Simulation summary

PtS (space group P42/mmc); DFT (PBEsol); V/N: 18.3 Å3/atom [measured: volume = 18.36 Å³/atom (diffraction)]
Be2C (space group #225), +1.5% biaxial strain in the (001) plane; DFT (PBEsol); V/N: 6.9 Å3/atom [measured: unstrained Be2C (Fm-3m): volume = 6.77 Å³/atom (diffraction)]
wurtzite ZnO (space group #186), at 4 GPa; PET-MAD-S 1.6 (machine-learned potential); V/N: 11.5 Å3/atom [measured: ZnO (P63mc) at ambient pressure: volume = 11.90 Å³/atom (298 K, diffraction)]
CaCu5-type YCu5; AM05; V/N: 14.2 Å3/atom [measured: volume = 14.76 Å³/atom (diffraction)]